DFT results

According to r2SCAN+rVV10, Fr2AgAlI6 in Fm-3m has a mean atomic volume of 38.8 A^3/atom.
According to r2SCAN+U, Cu2Al6O17B4 in Cm has a mean atomic volume of 10.9 A^3/atom.
At the DFT (r2SCAN) level, RhNiSrP2 in I-4m2 shows a mean atomic volume of 17.8 A^3/atom.
According to DFT (r2SCAN), SnP2O7 in P21/c has a mean atomic volume of 13.6 A^3/atom. When SnP2O7 (Pa-3) is measured, the volume is 14.04 Å³/atom (diffraction).